Computed values

* Zn₃AsI₃ (#6): PBEsol+U calculated band-gap energy 1.50 eV
* Al₂Cs₂P₂S (#12): SCAN electron effective mass 0.41 m_0
* GaNi₂Cu₂Zr (#44), +1% biaxial strain parallel to (001), zero out-of-plane strain: r2SCAN+SOC calculated band-gap energy 0.00 eV
* BiInY₆O₂ (#225): PET-OMAD-S (machine-learned potential) volume 21.2 A^3/atom
* 1T-tantalum(IV) selenide, under uniaxial strain of +1.6% in the [112̄0] direction: BEEF-vdW volume 24.0 A^3/atom [measured: unstrained TaSe2 (P63/mmc): volume 21.75 Å³/atom (diffraction)]
* HgGa2SnAs4 (I-42m): GGA-PBEsol volume 25.3 A^3/atom
* Fe₂MgO₃ (#12): N12 (remark: not the ground state) electronic DOS in a window of about ±0.4 eV centered on the Fermi energy 0.637 states/eV per atom, largest atomic spin magnetic moment 3.308 μ_B
* NaBC (P-6m2): GGA-PBEsol enthalpy of formation -0.02 eV per atom
* LaYS2 (P4/mmm): GGA-PBEsol Debye temperature (elastic) 330.3 K
* SnPb₂SSe₂ (#164): r2SCAN+rVV10 volume 27.3 A^3/atom
* Ta₂ZrHfGe₂ (#107), +1% strain along [110], no Poisson relaxation: GGA-PBEsol electronic DOS in a window of about ±0.2 eV centered on the Fermi energy 0.463 states/eV per atom, strain energy 2.013 meV atom⁻¹, stress along the uniaxial loading direction (positive for tension) 3.430 GPa
* Si2N2O (Cmc21), -4.5% biaxial strain in the (010) plane, other dimensions held: mBJ calculated direct gap Eg,dir 7.692 eV
* CuNi₂PdSc₄ (#166), strained +3% in shear between [0001] and [11̄00]: GGA-PBEsol lowest Γ-point phonon frequency excluding acoustic modes (imaginary reported as negative) 71.05 cm^-1
* α-magnesium dichloride, strained +5.4% in shear between [11̄00] and [112̄0]: SOGGA11-X calculated direct gap Eg,dir 8.850 eV [measured: unstrained MgCl2 (R-3m): band gap 9.2 eV]
* Sc₂AsPSe₈ (#1), using the Au₂AsPSe₈ cell parameters: HSE06+D3(BJ) calculated band-gap energy 0.73 eV
* Cu₃Ir (#139): GGA-PBEsol Debye temperature (elastic) 320.2 K
* Zn₂HgCdS₄ (#160): DFT-LDA enthalpy of formation -0.64 eV per atom
* InCoSi (#11), under biaxial strain of +2% in the (010) plane: GGA-PBEsol calculated band-gap energy 0.00 eV
* InTaO4 (P21/c): r²SCAN highest zone-center phonon frequency of the computed cell 852.0 cm^-1
* RhCoLa (#74): PET-OMat-S (machine-learned potential) (remark: not the ground state) GH 27.15 GPa, VRH Young's modulus 74.98 GPa, Poisson's ratio νH in the Hill approximation 0.381, longitudinal wave speed cL in a polycrystal 3.866 km s⁻¹, transverse sound velocity vt of the polycrystalline aggregate 1.697 km s⁻¹, Debye temperature (elastic) 219.0 K
* GaCd₂CsSe₄ (#121): GGA-PBEsol Debye temperature (elastic) 117.5 K
* rhombohedral barium titanium oxide (#160), under biaxial strain of +1.6% in the (0001) plane: PBEsol+U (remark: doubtful) calculated direct gap Eg,dir 2.025 eV [measured: unstrained BaTiO3 (tetragonal, P4mm): smallest direct gap 3.05 eV (single crystal, 298 K, from k^2 extrapolation, optical absorption edge)]
* GaZr₂S₄ (#10): GGA-PBEsol lowest Γ-point phonon frequency excluding acoustic modes (imaginary reported as negative) 44.28 cm^-1, EPC constant λ 0.605, mean free path le of conduction electrons at 300 K 3.058 nm
* HfZrS2Se2 (Cm), +3% uniaxial strain along [010]: PET-MAD-S 1.6+D3(BJ) (machine-learned potential) (remark: without LO-TO splitting) top zone-centre optical mode 295 cm^-1
* CuCaTeF (#129), under biaxial strain of -1.5% in the (001) plane: PBEsol+SOC strain energy 2.572 meV atom⁻¹, avg. in-plane stress (+ = tension) -1.537 GPa
* InHf₃N (#221): r²SCAN volume 17.7 A^3/atom
* AlY₃N (#221), under biaxial strain of +0.8% in the (111) plane: GGA-PBEsol room-temperature resistivity 23.7 μΩ·cm
* Sn₂CuAuPd (#156): r²SCAN volume 19.2 A^3/atom
* L12 Pd₃Ti (#221), under biaxial strain of +0.75% in the (111) plane: r²SCAN a 3.906 Å, density 10.23 g/cc, mean nearest-neighbor separation 2.751 Å, smallest first-neighbour distance of palladium 2.751 Å, maximum distance from Pd to its first-shell neighbors 2.773 Å, lattice strain Δd/d0 of the (111) planes -0.495 % [measured: unstrained Pd3Ti (Pm-3m): a = 3.82 Å (diffraction)]
* GaSi₃C₃N (#6): r²SCAN calculated direct gap Eg,dir 3.626 eV
* Cd₂PbSeTe₂ (#8), under uniaxial strain of -1.5% in the [010] direction: HSE calculated band-gap energy 1.78 eV
* Ga₇P₂As₂Sb₃ (#119): GGA-PBEsol bulk modulus B0 63 GPa